LDA gives trigonal Sn2ZrSSe5 (P3m1) (remark: doubtful: the gap is so narrow that the bands may be inverted) a harmonic mean of the directional hole effective masses of 0.531 m_0.

PBEsol predicts that cubic BaF2 has a bulk modulus B of 61 GPa. Measurements on it find a bulk modulus of 57 GPa (cubic, 293 K, polycrystal average from single-crystal data).

PBE0 predicts that ZnV2O6 (C2) (+0.8% biaxial strain in the (001) plane) (remark: doubtful: this method may have relaxed the cell to another structure than the given one) has a calculated min. direct gap of 4.867 eV. Measurements on unstrained ZnV2O6 (C2/m) find a smallest direct gap of 2.6 eV (powder, diffuse reflectance).

SevenNet-0 (machine-learned potential) predicts that PbSn3O4 (Cm) (remark: doubtful: it includes the strain energy of another functional's geometry) has a formation enthalpy of -1.2 eV atom⁻¹.

LDA predicts that orthorhombic Ga2Pt2TiSr (Imm2) has a calculated energy gap of 0.0 eV.

PBEsol predicts that TiNbCl6 (Fm-3m) has a density of states within about 0.2 eV of the Fermi energy of 0.604 states/eV per atom.

r2SCAN gives NaSrNbBiO6 (F-43m) a density of states within about 0.2 eV of the Fermi energy of 0.166 states/eV per atom.

r2SCAN predicts that hexagonal MoTaSe4 (P-6m2) (remark: doubtful: it includes the strain energy of another functional's geometry) has a formation enthalpy of -0.8 eV atom⁻¹.

optB86b-vdW gives monoclinic Co2RhIr (Cm) (remark: doubtful: it includes the strain energy of another functional's geometry) a formation enthalpy of 0.0 eV atom⁻¹.

PBEsol gives monoclinic Ge5Si7 (Cm) ((001) biaxial strain, ε = +1%) a cell volume per atom of 21 Å³/atom.

r2SCAN gives ZrO2 (P42/nmc) an effective mass of electrons of 0.85 m_0.

r2SCAN predicts that an ultrathin sheet of Ge2SSe (-1% in-plane biaxial strain) (remark: doubtful: it relaxed to a cell whose proportions differ from the given one's by over 8%) has an E(ε) − E(0) of 1.381 meV atom⁻¹ and a mean in-plane stress (σ_xx + σ_yy)/2 (negative in compression) of -0.528 N/m.

PBEsol predicts that Ti2AgCu (P4mm) has a crystal density of 7.348 g/cm3, a ⟨d_NN⟩ of 2.659 Å, an a-axis lattice constant of 3.150 Å, a unit cell dimension c of 6.084 Å and an avg. NN distance at the Ag site (14 neighbors) of 2.884 Å.

GW (G0W0 from PBE) gives tetragonal InHF2 (P4/mmm) a calculated energy gap of 3.5 eV.

PET-OMat-S (machine-learned potential) predicts that monoclinic Ni3PtGe4 (Pm) (remark: without LO-TO splitting) has a top zone-centre optical mode of 266 1/cm.

WC predicts that hexagonal NbLiO2 (P63/mmc) has a lowest zone-center optical phonon frequency (negative if imaginary) of 72.22 1/cm.

PBE+rVV10L predicts that RuWO5 (Amm2) has a calculated energy gap of 0.0 eV.

GW (G0W0 from PBE) gives wurtzite MgO a calculated min. direct gap of 5.557 eV. In the lab, MgO (magnesia, Fm-3m) shows a band gap of 7.8 eV.

PBEsol predicts that orthorhombic CrVO4 (Cmcm) (+0.8% biaxial strain in the (010) plane) (remark: not the ground state) has an a-axis lattice constant of 5.577 Å, a b of 8.156 Å, a unit cell dimension c of 6.046 Å, a crystal density of 4.032 g/cm3, a ⟨d_NN⟩ of 1.752 Å and a shortest O nearest-neighbour distance of 1.664 Å. Experiment gives CrVO4 (Cmcm) a = 5.589, b = 8.252, c = 5.993 Å (on the paper's own axes).

PBE gives CdSnTe3 (R3m) (+4.5% uniaxial strain along [1-100], other dimensions held) a density of states within about 0.2 eV of the Fermi energy of 0.514 states/eV per atom, an E(ε) − E(0) of 6.928 meV atom⁻¹ and a stress along the uniaxial loading direction (positive for tension) of 1.077 GPa.

PBEsol predicts that tetragonal SnPbO3 (P4mm) (remark: doubtful) has a calculated energy gap of 1.2 eV. Experiment gives SnPbO3 (Fd-3m) a band gap of 2.8 eV (powder, UV-vis diffuse reflectance).

PBEsol gives sinoite (Si2N2O) ((010) biaxial strain, ε = -1.2%) an E(ε) − E(0) of 3.677 meV atom⁻¹ and an average in-plane stress (tensile positive) of -3.868 GPa.

PBEsol gives monoclinic W3Nb2TaC5 (Cm) a cell volume per atom of 11 Å³/atom.

PBE gives tetragonal CrBa2Si2O8 (P4bm) a crystal density of 4.360 g/cm3, a ⟨d_NN⟩ of 1.797 Å, an a-axis lattice constant of 8.550 Å, a unit cell dimension c of 5.322 Å and an average Cr-site bond length (first coordination sphere) of 1.666 Å.

rSCAN gives orthorhombic ZrGeO4 (Cmmm) a harmonic mean of the directional hole effective masses of 1.711 m_0.

PBE gives rhombohedral NbZrCSi (R3m) a density of states within about 0.2 eV of the Fermi energy of 0.710 states/eV per atom and a Fermi-surface average of v_F of 3.392 10⁵ m/s.

PBE predicts that monoclinic GaInO3 (Cm) has an effective mass of electrons of 0.16 m_0.

r2SCAN+rVV10 predicts that half-Heusler FeTaSb has a harmonic mean of the directional hole effective masses of 0.913 m_0, a Voigt–Reuss–Hill shear modulus of 99.77 GPa, a Young's modulus (Voigt–Reuss–Hill average) of 255.5 GPa, an elastic stiffness coefficient c11 of 366.0 GPa and an elastic stiffness coefficient c12 of 108.2 GPa.

SCAN gives Au (Fm-3m) a cell volume per atom of 17 Å³/atom. In experiments on it, the volume is 16.88 Å³/atom (293 K, diffraction).

GFN1-xTB (tight binding) predicts that trigonal Mo3TaS4Se4 (P3m1) ((0001) biaxial strain, ε = +2%) (remark: doubtful: it relaxed to a cell whose proportions differ from the given one's by over 8%) has a cell volume per atom of 19 Å³/atom.

PBE predicts that orthorhombic W2Ti (Cmmm) ((001) biaxial strain, ε = -1.5%) has a cell volume per atom of 16 Å³/atom.

LDA gives trigonal GaIn2P3 (P3m1) (remark: doubtful: it includes the strain energy of another functional's geometry) a formation enthalpy of -0.3 eV atom⁻¹.